DFT results

orthorhombic ScTbS3 in Pnma was studied in DFT-r2SCAN, where its cell volume per atom equals 21.3 A^3/atom.

Within r2SCAN+rVV10, TlSr2CaCu2O7 in P4/mmm is found to have a cell volume per atom of 12.9 A^3/atom.

Experiment gives TaSnS2 (P63/mmc) a volume of 20.49 Å³/atom (diffraction). hexagonal TaSnS2 in P63/mmc was studied in vdW-DF-cx, where its cell volume per atom equals 20.5 A^3/atom.

Measurements on CdSr2As2 (Cmc21) find a volume of 28.52 Å³/atom (150 K, diffraction). orthorhombic CdSr2As2 in Cmc21 was studied in DFT-HSE06, where its cell volume per atom equals 29.1 A^3/atom.

In experiments on KNO3 (R3m), the volume is 15.04 Å³/atom (123 K, diffraction). Within DFT-r2SCAN, KNO3-III is found to have a cell volume per atom of 15.4 A^3/atom.

Measurements on Au2Y3 (P4/mbm) find a volume of 25.38 Å³/atom (293 K, diffraction). Within DFT-PBEsol, tetragonal Au2Y3 in P4/mbm is found to have a cell volume per atom of 24.4 A^3/atom.

Within DFT-PBE, orthorhombic CdPdBa2 in Amm2 is found to have a cell volume per atom of 36.6 A^3/atom.

orthorhombic TlPd2Ra2 in Immm was studied in DFT-r2SCAN, where its cell volume per atom equals 30.4 A^3/atom.

Within DFT-r2SCAN, Li2ZnSnTe4 in I-4 is found to have a cell volume per atom of 31.6 A^3/atom.

In experiments on Ni2SbTe2 (P63/mmc), the volume is 20.75 Å³/atom (diffraction). Within r2SCAN+rVV10, rhombohedral Ni2SbTe2 in R3m is found to have a cell volume per atom of 21.3 A^3/atom.

trigonal NbTaCCl2 in P3m1 was studied in r2SCAN+rVV10, where its cell volume per atom equals 16.9 A^3/atom.

When TaNdO4 (C2/c) is measured, the volume is 13.12 Å³/atom (diffraction). Within DFT-r2SCAN, fergusonite-type TaNdO4 is found to have a cell volume per atom of 13.3 A^3/atom.

Within DFT-r2SCAN, tetragonal Au2PdCa in P4/mmm is found to have a cell volume per atom of 18.4 A^3/atom.

YPd2B2C in I4/mmm was studied in DFT-r2SCAN, where its cell volume per atom equals 12.7 A^3/atom.

Within r2SCAN+rVV10, monoclinic LiClF2 in C2/m is found to have a cell volume per atom of 12.6 A^3/atom.

cubic Cr5In3O12 in I213 was studied in r2SCAN+U, where its cell volume per atom equals 11.1 A^3/atom.

RbAuCl3 in C2/m was studied in r2SCAN+rVV10, where its cell volume per atom equals 28.1 A^3/atom.

orthorhombic NaRb2As in Cmcm was studied in DFT-HSE06, where its cell volume per atom equals 38.4 A^3/atom.

orthorhombic Nb2TaN5 in Cmcm was studied in DFT-r2SCAN, where its cell volume per atom equals 12.8 A^3/atom.

rhombohedral BiTe3 in R-3m was studied in optB86b-vdW, where its cell volume per atom equals 34.0 A^3/atom.

Within r2SCAN+D4, monoclinic Si2OCl2 in C2/m is found to have a cell volume per atom of 25.1 A^3/atom.

orthorhombic InZnPS in Pmn21 was studied in DFT-HSE06, where its cell volume per atom equals 22.9 A^3/atom.

hexagonal W2CuN3 in P63/mmc was studied in DFT-r2SCAN, where its cell volume per atom equals 10.8 A^3/atom.

Within DFT-r2SCAN, monoclinic TiPN3 in Cc (spin polarisation off) is found to have a cell volume per atom of 13.1 A^3/atom.

orthorhombic CrBaSe2 in Cmcm was studied in DFT-r2SCAN, where its cell volume per atom equals 28.9 A^3/atom.

LaBiO2Se in P4/mmm was studied in r2SCAN+rVV10, where its cell volume per atom equals 19.4 A^3/atom.

Within DFT-PBEsol, ScTiTc2 in Fm-3m is found to have a cell volume per atom of 15.3 A^3/atom.

Within r2SCAN+U, rhombohedral TiNiBi2O6 in R3 is found to have a cell volume per atom of 12.5 A^3/atom.

monoclinic AlGaLi2O4 in P2/m was studied in DFT-HSE06, where its cell volume per atom equals 8.4 A^3/atom.

tetragonal AgNaBr2 in P4/mmm was studied in DFT-r2SCAN, where its cell volume per atom equals 25.0 A^3/atom.

rhombohedral MgBiI2 in R-3m was studied in rev-vdW-DF2, where its cell volume per atom equals 36.1 A^3/atom.

Within DFT-r2SCAN, orthorhombic PbCaO3 in Pna21 (spin polarisation off) is found to have a cell volume per atom of 13.7 A^3/atom.